Simulation summary

Q: What does rigid-ion Morse (force field) give for wurtzite magnesium monoxide [P6_3mc] (+1.6% strain applied along the [0001] axis)?
A: The cell volume per atom is 12.1 Å³ per atom.
Experiment gives unstrained MgO (Fm-3m) a volume of 9.31 Å³/atom (296 K, diffraction).

Task: estimate the PET-MAD-S 1.6 (machine-learned potential) result for GeSiCSn [Pmm2] (at 12 GPa).
Answer: cell volume per atom 16.3 Å³ per atom

Q: What does LDA give for SiGe [I-4m2]?
A: The DOS within ~0.2 eV of EF is 0.360 states/eV per atom and the average band velocity magnitude at EF is 13.23 10⁵ m/s.

Task: estimate the r2SCAN result for SnPt2Se6 [P-3m1] (+1% uniaxial strain along [0001]).
Answer: DOS within ~0.2 eV of EF 0.127 states/eV per atom

Task: estimate the r2SCAN result for TiMoC2 [R-3m] (-1.2% uniaxial strain along [0001]).
Answer: avg. transverse strain εT 0.283 %

Task: estimate the PBEsol result for Al2CuCo [P3m1].
Answer: a-axis length 2.715 Å, unit cell dimension c 24.45 Å, density ρ 5.632 g/cm3 and ⟨dNN⟩ 2.475 Å

Task: estimate the PBEsol result for PtIrW2 [Pmm2].
Answer: cell volume per atom 14.9 Å³ per atom

Task: estimate the PBE result for Sc2GaAlO6 [P-6m2] (-0.8% uniaxial strain along [0001]).
Answer: calculated bandgap energy 3.34 eV